Calculated properties

At the MACE-MPA-0 (machine-learned potential) level, wurtzite BP (P63mc) (+3% uniaxial strain along [11-20], other dimensions held) shows a softest optical mode frequency at q = 0 (negative if unstable) of 192.6 cm⁻¹.
According to DFT (PBE), Sr₂RuNbO₆ (I4/m) ((001) in-plane biaxial strain of -1.6%) has a calculated band gap of 0.00 eV.
According to DFT (PBE), SrHfSb₂Se₂ (P4mm) (in the unit cell of SrHfSb₂Te₂) has a softest optical mode frequency at q = 0 (negative if unstable) of -67.97 cm⁻¹.
According to r2SCAN+D3(BJ), InBAsSb (R3m) has a calculated direct gap Eg,dir of 0.315 eV.
According to r2SCAN meta-GGA, Zr5CN4 (C2/m) (+3% biaxial strain in the (100) plane) has a volume per atom of 12.8 Å^3/atom.
As measured, unstrained Ba2SnO4 (I4/mmm) has a volume of 16.17 Å³/atom (diffraction). According to BLYP, Ruddlesden-Popper Ba2SnO4 (I4/mmm) (-3% biaxial strain in the (110) plane) has a volume per atom of 17.2 Å^3/atom.
At the DFT (PBEsol) level, Ga₂CS (P3m1) (+3.6% biaxial (10-10) strain at constant perpendicular cell length) (remark: doubtful) shows a ⟨dNN⟩ of 2.110 Å, a minimum first-shell coordination distance d_min of Ga of 2.002 Å and a distance from gallium to the furthest atom in its first coordination sphere of 2.092 Å.
At the PET-OMat-S (machine-learned potential) level, V₄Ni₄SnSi₃ (P-43m) shows a softest optical mode frequency at q = 0 (negative if unstable) of 129.9 cm⁻¹.
According to DFT (PBEsol), Y₂InGaO₆ (P-6m2) ((10-10) in-plane biaxial strain of +0.5%) has a volume per atom of 13.2 Å^3/atom.
At the optB88-vdW level, CsW₃Cl₉ (P-3) shows a calculated band gap of 0.00 eV.
According to PBE+D3(BJ), ordered SnS₁.₅Se₀.₅ (Pmc2₁) (uniaxial strain ε = +1.2% along [010]) has a calculated direct gap Eg,dir of 0.875 eV.
According to DFT (PBEsol), Zr₃Mo₄CrN₈ (P3m1) (remark: doubtful) has a mean density of states in a window of roughly ±0.4 eV centred on EF of 0.496 states/eV per atom.